Simulation summary

1. Cu2SiS2Te [Imm2], on the lattice of Cu2GeS2Te: HSE06 calculated VBM–CBM gap 1.57 eV
2. BaSrCa2Zn2N4 [Amm2]: TM calculated VBM–CBM gap 0.54 eV
3. Ge1 Ni3 Pd1 Ru2 Si2 [Ama2], at a pressure of 1.5 GPa: r²SCAN calculated VBM–CBM gap 0.00 eV
4. S1 Se1 Te2 Zn4 [Cm]: GW (G0W0 from HSE06) calculated VBM–CBM gap 2.32 eV
5. Co2 Ni1 Ru1 [Cm], [100]–[010] shear strain: +2.25%: BLYP calculated VBM–CBM gap 0.00 eV
6. Ce1 Cs2 I6 [Fm-3m]: HSE06 calculated VBM–CBM gap 1.85 eV
7. Ba4 Cd1 Sn8 Tl1 Zn6 [I-42m]: HSE03 calculated VBM–CBM gap 0.00 eV
8. Ba1 C1 F1 [C2/m], [100]–[010] shear strain: +4.5%: N12 calculated VBM–CBM gap 3.46 eV
9. Co1 Pt6 Rh2 Sc3 [C2/m], -3.6% (001) biaxial strain, out-of-plane dimension fixed: HSE06 calculated VBM–CBM gap 0.00 eV
10. O1 Sr1 [P63/mmc]: SCAN calculated VBM–CBM gap 3.46 eV [lab value: O1 Sr1 (Fm-3m): band gap = 6.0 eV]
11. Mo2 S1 Se7 W2 [P3m1], +0.5% (0001) biaxial strain: HSE06@PBE calculated VBM–CBM gap 0.96 eV
12. C2H2N6O4 [P21/c], at a pressure of 1.5 GPa: HSE06+D3(BJ) calculated VBM–CBM gap 4.86 eV
13. Ge8SiC7 [P3m1], +1.6% biaxial strain in the (0001) plane: LDA calculated VBM–CBM gap 0.00 eV
14. BaCa3Ge4O12 [Pm], -3.6% biaxial strain in the (100) plane, other dimensions held: LC-ωPBE calculated VBM–CBM gap 9.60 eV
15. A15 V3Pt [Pm-3n]: vdW-DF-cx calculated VBM–CBM gap 0.00 eV [lab value: band gap = 0 eV (A15, a metal, no gap)]
16. S5 V2 [Pmmn]: HSE06+D3 calculated VBM–CBM gap 1.34 eV
17. Sc2Rh4PbAl [P4/mmm]: HSE06 calculated VBM–CBM gap 0.00 eV
18. ZnSiO3 [R32], -1.5% biaxial strain in the (0001) plane: GW (G0W0 from PBE) calculated VBM–CBM gap 5.80 eV
19. Cd2 Hg6 S5 Se3 [P3m1]: GGA-PBEsol calculated VBM–CBM gap 0.00 eV
20. CsTlTcFCl5 [Imm2]: r²SCAN calculated VBM–CBM gap 0.00 eV
21. SrFeAl2 [P21/m]: r2SCAN+rVV10 calculated VBM–CBM gap 0.00 eV
22. S3 Se2 Te1 Ti3 [P3m1], with the lattice vectors of Mo3S3Se2Te: HSE06+D3(BJ) calculated VBM–CBM gap 0.00 eV
23. Al1 Ga1 In2 Se4 [P1], +1.6% (010) biaxial strain: HSE06 calculated VBM–CBM gap 0.76 eV
24. Hg2 Mg3 Se5 [R3m], with the lattice vectors of Cd3Hg2Se5: HSE06 calculated VBM–CBM gap 0.91 eV
25. Pt2 S1 Se1 [P4/mmm]: r²SCAN calculated VBM–CBM gap 0.00 eV
26. rocksalt GaTe [Fm-3m]: v2-sregTM calculated VBM–CBM gap 0.00 eV [lab value: GaTe (layered, C2/m): band gap = 1.8 eV (0 K)]
27. B4 Cr1 Ti3 [R-3m], with the lattice vectors of Ti3CrC4: GGA-PBEsol calculated VBM–CBM gap 0.00 eV
28. Au1 Ba2 O6 Y1 [P4/mmm], P4/mmm ordered phase, 33% dissimilar pairs: HISS calculated VBM–CBM gap 0.00 eV
29. Ta4C3 [R-3m], on the lattice of Hf4C3: HSE06 calculated VBM–CBM gap 0.00 eV
30. Cl3 Na1 Sn1 [P1], with the lattice vectors of AgSnCl3: DD-r2SCANH calculated VBM–CBM gap 4.89 eV
31. Ba1 Se3 Ti1 [P4mm]: HSE06 calculated VBM–CBM gap 0.00 eV [lab value: Ba1 Se3 Ti1 (P31c): band gap = 0.2 eV (lowest absorption edge in polarised infrared transmission)]
32. Ni3 Ti1 [Pmmn]: GGA-PBEsol calculated VBM–CBM gap 0.00 eV